{"compound": "orthorhombic GaAl2N3", "space_group": "Cmc21, No. 36", "method": "GGA-PBEsol", "G_VRH [GPa]": 114.4, "Young's modulus (Voigt–Reuss–Hill average) [GPa]": 287.6, "isotropic Poisson ratio (VRH)": 0.257, "empirically estimated Vickers hardness [GPa]": 17.27, "longitudinal wave speed cL in a polycrystal [km s⁻¹]": 9.061, "polycrystalline transverse sound velocity [km s⁻¹]": 5.182}
{"compound": "Ge3Si", "space_group": "R3m", "system": "(11-20) surface, 10.0 Å film, hydrogen-capped", "method": "GGA-PBEsol", "ionisation energy [eV]": 4.35}
{"compound": "antipolar orthorhombic zirconium(IV) oxide", "method": "GGA-PBEsol", "ρ [g/cc]": 5.848, "mean NN distance [Å]": 2.104, "a-axis length [Å]": 5.194, "unit-cell edge length b [Å]": 5.296, "unit-cell parameter c [Å]": 10.17, "mean nearest-neighbour (NN) distance of zirconium for a coordination number of 7 [Å]": 2.152, "measured": "a = 10.086, b = 5.261, c = 5.091 Å (powder, time-of-flight neutron diffraction, on the paper's own axes); ZrO2 (phase not stated): density 5.8 g/cm³ (ceramic, 298 K)"}
{"compound": "In2SeS", "system": "nanosheet", "method": "GGA-PBEsol", "remark": "doubtful", "electron affinity (EA) [eV]": 4.54}
{"compound": "SnSb2Te4", "space_group": "R-3m", "system": "sheet, 1 layer", "method": "LDA", "electron affinity (EA) [eV]": 4.64}
{"compound": "rhombohedral Si2GeSn(11-20) surface", "space_group": "R3m, No. 160", "system": "hydrogen-terminated film, 8.2 Å thick", "method": "HSE", "ionisation energy [eV]": 4.96}
{"compound": "orthorhombic Li2VAlO4", "space_group": "Pmmn, No. 59", "method": "GGA-PBEsol", "calculated band-gap energy [eV]": 0.00}
{"compound": "CuPt-ordered InGaAs2", "system": "neutral In monovacancy (V_In), 28-atom supercell, referenced to the pure elements", "method": "MACE-MPA-0 (machine-learned potential)", "formation energy E_f [eV]": 1.83}
{"compound": "trigonal PbSnSe3", "space_group": "P3m1, No. 156", "system": "nanosheet, 1-layer-thick film", "method": "r²SCAN+rVV10", "remark": "doubtful", "workfunction [eV]": 6.05}
{"compound": "orthorhombic Zr4CrN5", "space_group": "Immm, No. 71", "system": "neutral Zr monovacancy (V_Zr) (site 1 of 2), cell size N_atoms = 30", "method": "r²SCAN", "density of electronic states g(E) within roughly 0.4 eV on either side of the Fermi level [states/eV per atom]": 0.239, "spin polarization near the Fermi level [%]": 1.87, "net μ_spin per cell [Bohr magnetons]": 8.62, "maximum spin magnetic moment on a single atom [Bohr magnetons]": 2.552}
{"compound": "rhombohedral PbSi4C4Sn", "space_group": "R3m, No. 160", "system": "nanosheet, 1-layer-thick film", "method": "rev-vdW-DF2", "remark": "doubtful", "workfunction [eV]": 4.85}
{"compound": "wolframite-type scandium orthoniobate(001) surface", "system": "d_slab = 10.1 Å", "method": "GGA-PBEsol", "mean NN distance [Å]": 1.916, "extent of the slab's atomic coordinates along the surface normal [Å]": 9.275, "shortest nearest-neighbor distance [Å]": 1.815}